Calculated properties

formula & symmetry & system & method & result & observed \\
\hline
AgBiCl4 & - & sheet, +2% uniaxial strain along a shortest lattice vector & HSE06@PBE & electron affinity 4.40 eV & - \\
In2O2Te & I4/mmm & on the lattice of Bi2O2Te & GGA-PBE & density of states within about 0.2 eV of the Fermi energy 0.466 states/eV per atom & - \\
GaVO$_4$ & P$\bar{4}$2$_1$m, No. 113 & - & PBE0 & theoretical bandgap 2.66 eV & - \\
NaAlTe2 & Amm2 & - & r²SCAN+rVV10 & density of states within about 0.2 eV of the Fermi energy 0.393 states/eV per atom; mean magnitude of the group velocity on the Fermi surface 6.233 10⁵ m/s & - \\
Sn$_4$S$_5$Se$_3$ & Cm, No. 8 & Cm configuration, 46% heteroatomic pairs & LDA & formation enthalpy -0.42 eV/atom & - \\
In$_2$GaP$_3$ & Cm, No. 8 & - & MACE-MPA-0 (machine-learned potential) & lowest Γ-point phonon frequency excluding acoustic modes (imaginary reported as negative) 55.91 1/cm & - \\
AgP$_2$BiSe$_6$ & - & sheet, +1.5% in-plane biaxial strain & HSE06@PBE & electron affinity 4.03 eV & - \\
ZnAl$_2$Se$_4$ & Aem2, No. 39 & - & GGA-PBE & volume per atom 24.9 Å³ per atom & ZnAl2Se4 (I-4): volume 23.58 Å³/atom (diffraction) \\